Calculated properties

Formula; Space group; Method; Remark; Result; measured
Ni6CrO8; No. 225; r2SCAN+U+rVV10; -; "strongest infrared line 390 cm⁻¹; strength of the strongest infrared line 2668 km/mol per formula unit; strength per volume of all the infrared lines 67.26 km/mol per Å³; share of the strongest infrared line in the strength of all 28 %; highest vibration at Γ, without the longitudinal shift 613 cm⁻¹"; -
Li2Ba3Zr(PO4)4; No. 147; r2SCAN; -; "strongest infrared line 968 cm⁻¹; strength of the strongest infrared line 6273 km/mol per formula unit; strength per volume of all the infrared lines 53.65 km/mol per Å³; share of the strongest infrared line in the strength of all 31 %; highest vibration at Γ, without the longitudinal shift 1187 cm⁻¹"; -
RbK2Bi3S6; No. 164; r2SCAN+rVV10; -; "strongest infrared line 140 cm⁻¹; strength of the strongest infrared line 3509 km/mol per formula unit; strength per volume of all the infrared lines 19.79 km/mol per Å³; share of the strongest infrared line in the strength of all 54 %; highest vibration at Γ, without the longitudinal shift 273 cm⁻¹"; -
LaLu2ScTe6; No. 36; r2SCAN; with a line 95% as strong at 120 cm⁻¹; strongest infrared line 165 cm⁻¹; -
cubic ruthenium ditelluride; -; r2SCAN; -; "strongest infrared line 229 cm⁻¹; strength of the strongest infrared line 952 km/mol per formula unit; strength per volume of all the infrared lines 17.45 km/mol per Å³; share of the strongest infrared line in the strength of all 82 %; highest vibration at Γ, without the longitudinal shift 229 cm⁻¹"; highest zone-centre phonon 247 cm⁻¹ (single crystal, 80 K, far-infrared reflectance peak)
PaNbO5; Pnma; r2SCAN; with a line 96% as strong at 212 cm⁻¹; strongest infrared line 504 cm⁻¹; -
Lu2CrSbO7; No. 15; r2SCAN+U; -; "strongest infrared line 388 cm⁻¹; strength of the strongest infrared line 760 km/mol per formula unit; strength per volume of all the infrared lines 65.48 km/mol per Å³; share of the strongest infrared line in the strength of all 9 %; highest vibration at Γ, without the longitudinal shift 806 cm⁻¹"; -
Li2CuVO4; No. 31; r2SCAN; -; "strongest infrared line 752 cm⁻¹; strength of the strongest infrared line 1439 km/mol per formula unit; strength per volume of all the infrared lines 56.53 km/mol per Å³; share of the strongest infrared line in the strength of all 30 %; highest vibration at Γ, without the longitudinal shift 797 cm⁻¹"; -
Na3ScF6 (sodium hexafluoroscandate); No. 206; r2SCAN; -; "strongest infrared line 461 cm⁻¹; strength of the strongest infrared line 1099 km/mol per formula unit; strength per volume of all the infrared lines 16.41 km/mol per Å³; share of the strongest infrared line in the strength of all 49 %; highest vibration at Γ, without the longitudinal shift 501 cm⁻¹"; -
Rb2FeGeO4; No. 82; r2SCAN+U; -; "strongest infrared line 701 cm⁻¹; strength of the strongest infrared line 1437 km/mol per formula unit; strength per volume of all the infrared lines 31.49 km/mol per Å³; share of the strongest infrared line in the strength of all 35 %; highest vibration at Γ, without the longitudinal shift 776 cm⁻¹"; -